First-principles data

| Crystal | Symmetry | System | measured | Method | Volume per atom [Å³ per atom] |
|---|---|---|---|---|---|
| Cs2 Cu1 F6 | Fm$\bar{3}$m | (001) plane strained biaxially by -4.5% | unstrained Cs2 Cu1 F6 (Fm-3m): volume 19.41 Å³/atom (diffraction) | PBEsol | 18.7 |
| cubic CsMnF$_{3}$ | - | - | - | PET-OMat-S (machine-learned potential) | 17.0 |
| Ge1 N8 Si5 | Pm | (001) plane strained biaxially by -1.5% | - | PBEsol | 10.6 |
| As2 B5 Sb3 | Imm2 | - | - | PET-OMat-S (machine-learned potential) | 16.6 |
| Nb1 P1 S4 | I$\bar{4}$ | - | - | PBEsol | 24.6 |
| Nb1 O4 V1 | P2$_{1}$ | - | - | PBEsol | 10.0 |
| Cu4 K1 S3 | P4/mmm | - | - | SCAN | 17.1 |
| Ge2 S1 Sb2 Se1 Te3 | Cm | at 8 gigapascals | - | r2SCAN | 25.0 |
| Mo1 S1 Se1 | P6$_{3}$mc | -0.8% [1$\bar{1}$00] uniaxial strain | - | PBE+D3(BJ) | 18.3 |
| Nb3Au | Pm-3n | -2% uniaxial strain along [111] | unstrained Nb3Au (Pm-3n): volume 17.73 Å³/atom (diffraction) | PET-OMAD-S (machine-learned potential) | 17.3 |
| wurtzite CuI | P63mc | - | volume 28.51 Å³/atom (diffraction) | PBE+D3(BJ) | 27.0 |
| C1 N1 Nb1 V1 | P3m1 | (0001) plane strained biaxially by +1.5% | - | PBEsol | 9.8 |
| MgZnSSe | P3m1 | +1% biaxial strain in the (0001) plane | - | PBE | 23.7 |
| Cd5 Hg1 S6 | P3m1 | - | - | LDA | 24.5 |
| Mg1 O4 Si1 Zn1 | I2$_{1}$2$_{1}$2$_{1}$ | +1% [010] uniaxial strain | - | rigid-ion Morse (force field) | 11.5 |
| La2 N1 P1 | R$\bar{3}$m | - | - | PET-OMAD-S (machine-learned potential) | 22.2 |